Volume: calculated and measured

TlCu2TaS4 (Ama2)
- calculated, PBEsol: 22.38 Å³/atom
- calculated, r2SCAN: 23.54 Å³/atom
- calculated, CHGNet 0.3.0 (machine-learned potential): 24.83 Å³/atom
- experiment: 23.07 Å³/atom (diffraction)

C6H12F6O8S4Sr (C2/c)
- calculated, r²SCAN+rVV10: 11.11 Å³/atom
- experiment: 12.12 Å³/atom (143 K, diffraction)

Y2Mo4O15 (P21/c)
- calculated, r2SCAN: 15.93 Å³/atom
- calculated, PBEsol: 15.8 Å³/atom
- calculated, PBE: 16.73 Å³/atom
- experiment: 15.79 Å³/atom (293 K, diffraction)

β-VO(PO4)
- calculated, r²SCAN+U: 11.9 Å³/atom
- calculated, HSE06: 12.57 Å³/atom
- calculated, r2SCAN: 11.9 Å³/atom
- experiment: 11.87 Å³/atom (diffraction)

Cu11Sb3 (Amm2)
- calculated, r2SCAN: 13.98 Å³/atom
- experiment: 13.92 Å³/atom (diffraction)

Ba2Mn2Bi2O (P63/mmc)
- calculated, r²SCAN+rVV10: 28.33 Å³/atom
- calculated, r2SCAN: 28.9 Å³/atom
- experiment: 28.68 Å³/atom (diffraction)

C3H18N9O8Ta (Pc)
- calculated, r²SCAN+rVV10: 9.56 Å³/atom
- experiment: 9.81 Å³/atom (293 K, diffraction)

Na2USiO6 (I41/acd)
- calculated, r2SCAN: 13.93 Å³/atom
- experiment: 13.52 Å³/atom (diffraction)

Ce2NiB10 (Pbam)
- calculated, r2SCAN: 10.02 Å³/atom
- experiment: 10.28 Å³/atom (diffraction)

cristobalite-type BAsO4
- calculated, PBEsol: 11.61 Å³/atom
- calculated, r2SCAN: 11.42 Å³/atom
- calculated, HSE06: 11.63 Å³/atom
- experiment: 11.26 Å³/atom (diffraction)

monoclinic alite (Ca3SiO5) (Cm)
- calculated, r2SCAN: 13.15 Å³/atom
- experiment: 13.36 Å³/atom (diffraction)

MgTi2O5 (Cmcm)
- calculated, r2SCAN: 13.1 Å³/atom
- calculated, PBEsol: 13.08 Å³/atom
- calculated, HSE06: 13.11 Å³/atom
- experiment: 11.37 Å³/atom (diffraction)